La2Co2Ga (R-3m, No. 166) | r²SCAN+rVV10 | volume 24 Å³ per atom
VAl2Fe (Cccm, No. 66) | SevenNet-0 (machine-learned potential) (remark: doubtful: it relaxed to a cell whose proportions differ from the given one's by over 8%) | volume 13 Å³ per atom
HgGaCl4 (P-1), +2.4% uniaxial strain along [100] | CHGNet 0.3.0+D3(BJ) (machine-learned potential) | volume 27 Å³ per atom
NaYCo4O8 (F-43m, No. 216) | PET-OMat-S (machine-learned potential) | volume 11 Å³ per atom
MnRu (Pm-3m, No. 221) | DFT (PBEsol) | volume 13 Å³ per atom
Zr5Ti3Co2Ag6 (I4mm) | PET-OMat-S (machine-learned potential) | volume 18 Å³ per atom
NiAg (Pmma, No. 51) | DFT (PBEsol) | volume 13 Å³ per atom
In6AlSb7 (R3m, No. 160) | PET-OMAD-S (machine-learned potential) | volume 34 Å³ per atom
Zr4Ti2WBi (Amm2, No. 38) | r²SCAN+SOC | volume 21 Å³ per atom
FeIr8 (I4/mmm, No. 139) | SevenNet-0 (machine-learned potential) | volume 14 Å³ per atom
TiTaPt2AlCu3 (Pmm2, No. 25), biaxial ε∥ = -1%, (001) plane | MACE-MPA-0 (machine-learned potential) | volume 14 Å³ per atom
TiMoCN (P4/mmm) | DFT (PBEsol) | volume 10 Å³ per atom
ZnGaAlO4 (I-4, No. 82) | MACE-MPA-0 (machine-learned potential) | volume 13 Å³ per atom
Hf2Zr2C3O (R-3m), at 15 GPa | DFT (r2SCAN) | volume 12 Å³ per atom
BaRhF6 (R-3m, No. 166) | SevenNet-0 (machine-learned potential) | volume 15 Å³ per atom
C10H24Cu2N4O8 (P-1, No. 2), under an applied pressure of 0.5 GPa | rVV10 (remark: not the ground state) | volume 8 Å³ per atom; vs experiment: C10H24Cu2N4O8 (P-1) at ambient pressure: volume = 8.57 Å³/atom (123 K, diffraction)